Computed values

CoGeNiSi (P4mm, No. 99)
functional: GGA-PBEsol
volume: 11.9 Å³/atom

Ti3C2Ge (P63/mmc), +1.2% biaxial strain in the (0001) plane
functional: GGA-PBE
volume: 12.6 Å³/atom

ordered Sn₀.₅Ge₀.₅ (I4̄m2, No. 119)
functional: GFN1-xTB (tight binding)
volume: 20.0 Å³/atom

Cs2RbBiH6 (Fm-3m)
functional: PET-MAD-S 1.6 (machine-learned potential)
volume: 23.2 Å³/atom

HfTi6C7 (R-3m), -3% biaxial strain in the (0001) plane
functional: GFN1-xTB (tight binding)
volume: 9.7 Å³/atom

TiS (P63/mmc), +3% uniaxial strain along [11-20]
functional: GGA-PBEsol
volume: 14.5 Å³/atom
lab value: unstrained TiS (P63/mmc): volume 15.18 Å³/atom (diffraction)

AgBe₄Zn (F4̄3m, No. 216)
functional: PET-OMat-S (machine-learned potential)
volume: 10.4 Å³/atom

HfO₈TiZr₂ (P4̄m2, No. 115)
functional: GGA-PBEsol
volume: 10.7 Å³/atom

α-aluminum trihydride, -0.75% biaxial strain in the (10-10) plane
functional: r²SCAN
volume: 8.2 Å³/atom
lab value: unstrained AlH3 (Pnnm): volume 9.52 Å³/atom (293 K, diffraction)

Cd₂PbTe₃ (Imm2, No. 44)
functional: GGA-PBEsol
volume: 37.7 Å³/atom

N₃Sc₂Y (Immm, No. 71)
functional: PET-OMAD-S (machine-learned potential)
volume: 12.2 Å³/atom

CoLa₂PdSi₄ (Amm2, No. 38)
functional: GGA-PBEsol
volume: 18.4 Å³/atom

IrKLaO₄ (I4mm, No. 107), -0.75% biaxial strain in the (110) plane
functional: GGA-PBEsol
volume: 13.5 Å³/atom

Cd₇S₅Se₂ (R3m, No. 160), -4.5% biaxial strain in the (0001) plane
functional: Stillinger-Weber (force field)
volume: 23.9 Å³/atom

Co₃Ge₂SiTi₃ (P6̄, No. 174), +1% biaxial strain in the (0001) plane
functional: GGA-PBE
volume: 13.7 Å³/atom

Cd₂O₆SnTi (R3, No. 146), +1% biaxial strain in the (0001) plane
functional: GGA-PBEsol
volume: 12.6 Å³/atom

Hf3NbN4 (Pm-3m)
functional: GGA-PBE
volume: 11.4 Å³/atom

Se₄VZr (Pc, No. 7), -2.4% biaxial strain in the (001) plane
functional: GGA-PBEsol
volume: 20.6 Å³/atom

Si₂TiW (Pmm2, No. 25), +2% biaxial strain in the (001) plane
functional: r²SCAN
volume: 14.8 Å³/atom

VNbO4 (Cmmm)
functional: r²SCAN
volume: 11.0 Å³/atom

O₉Pb₃Sn₂Ti (Pm, No. 6)
functional: r²SCAN
volume: 13.4 Å³/atom

AlYLu2O6 (R32)
functional: PW91
volume: 13.7 Å³/atom

YAlN2 (Pmmn)
functional: MACE-MPA-0 (machine-learned potential)
volume: 11.8 Å³/atom

titanium (Ti) (P6/mmm, No. 191), -0.8% biaxial strain in the (11-20) plane
functional: EAM (force field)
volume: 17.3 Å³/atom
lab value: unstrained Ti (P63/mmc): volume 17.66 Å³/atom (diffraction)

Hf₅N₆Nb (C2/m, No. 12), +0.75% biaxial strain in the (001) plane
functional: GGA-PBE
volume: 11.6 Å³/atom

Mo₂Ta₂W (I4mm, No. 107), -1.5% biaxial strain in the (001) plane
functional: EAM (force field)
volume: 16.3 Å³/atom

GeNiPtSi (Pmc2₁, No. 26), +0.5% biaxial strain in the (001) plane
functional: GGA-PBEsol
volume: 14.1 Å³/atom

Ag2HgO2 (I4/mmm)
functional: GGA-PBE
volume: 16.6 Å³/atom
lab value: Ag2HgO2 (P43212): volume 16.05 Å³/atom (diffraction)

As₂In₃P (P6₃mc, No. 186)
functional: GFN1-xTB (tight binding)
volume: 27.5 Å³/atom

RhW (Pm3̄m, No. 221)
functional: GGA-PBE
volume: 15.4 Å³/atom

TiNiAl (Amm2), +1% uniaxial strain along [010]
functional: MEAM (force field)
volume: 14.1 Å³/atom

Hg₂PbS₄Sn (Cmmm, No. 65)
functional: LDA
volume: 21.7 Å³/atom